Simulation summary

Sr<sub>4</sub>PoS<sub>3</sub> [Pm-3m] by HSE06 -> energy of formation -2.1 eV/atom
Sc3Ag2RhGe3 [Amm2] by HSE06 -> energy of formation -0.8 eV/atom
Zr<sub>5</sub>Al<sub>3</sub> [I4/mcm] by PBEsol -> energy of formation -0.4 eV/atom; vs experimental value: formation enthalpy -384 kJ/mol (Knudsen effusion)
HfZr3Pd4Ge4 [Pm] by PBEsol -> energy of formation -1.0 eV/atom
Ta<sub>3</sub>W<sub>2</sub>Mo [P3m1] by r2SCAN+SOC (remark: doubtful: it includes the strain energy of another functional's geometry) -> energy of formation -0.1 eV/atom
MgTiAu<sub>4</sub> [P4/mmm] by r2SCAN+SOC (remark: doubtful: it includes the strain energy of another functional's geometry) -> energy of formation -0.5 eV/atom
FeBi<sub>2</sub> [I4/mcm] by PET-OMat-S (machine-learned potential) -> energy of formation 0.3 eV/atom
InSbGeTe<sub>4</sub> [R3m], two-dimensional structure, layer count 1 by LDA (remark: doubtful: it includes the strain energy of another functional's geometry) -> energy of formation -0.1 eV/atom
Ti<sub>4</sub>Mo<sub>3</sub> [C2/m] by HSE06 (remark: doubtful: it includes the strain energy of another functional's geometry) -> energy of formation -0.1 eV/atom
Co3Ni2Cu2 [R3m] by PBEsol -> energy of formation 0.0 eV/atom
Y<sub>2</sub>RuNi [Fm-3m] by HSE06 (remark: doubtful: it includes the strain energy of another functional's geometry) -> energy of formation -0.4 eV/atom
Ti<sub>6</sub>C<sub>2</sub>O [P4<sub>2</sub>/mnm] by r2SCAN+D3(BJ)-ATM -> energy of formation -1.2 eV/atom
Pb<sub>3</sub>Sn<sub>2</sub>S<sub>5</sub> [C2/m] by r²SCAN -> energy of formation -0.6 eV/atom
Ba<sub>3</sub>MnN<sub>3</sub> [P6<sub>3</sub>/m] by r2SCAN+rVV10 (remark: doubtful: it includes the strain energy of another functional's geometry) -> energy of formation -0.9 eV/atom
NaPbIrH<sub>6</sub> [F-43m] by r²SCAN -> energy of formation -0.2 eV/atom
SrSnS<sub>2</sub> [Cm] by optB86b-vdW (remark: doubtful: it includes the strain energy of another functional's geometry) -> energy of formation -1.5 eV/atom
CdHgZnSe<sub>3</sub> [Cm] by PET-OMat-S (machine-learned potential) -> energy of formation -0.5 eV/atom
Zr<sub>3</sub>Fe [Cmcm] by PBEsol -> energy of formation -0.2 eV/atom
Sc<sub>5</sub>GeSe<sub>2</sub>S<sub>3</sub> [C2/m] by LDA (remark: doubtful: it includes the strain energy of another functional's geometry) -> energy of formation -1.8 eV/atom
LaLuGa<sub>2</sub>O<sub>6</sub> [R32] by HSE06 -> energy of formation -2.7 eV/atom
AlB2-type YB<sub>2</sub> by LDA (remark: doubtful: it includes the strain energy of another functional's geometry) -> energy of formation -0.6 eV/atom
Sc<sub>5</sub>AgSe<sub>4</sub>S<sub>4</sub> [Imm2] by PBEsol -> energy of formation -1.6 eV/atom
Li2CdSiTe4 [I-42m] by rev-vdW-DF2 -> energy of formation -0.5 eV/atom
GdLuTi4Ir4 [Cmmm] by PBEsol -> energy of formation -0.8 eV/atom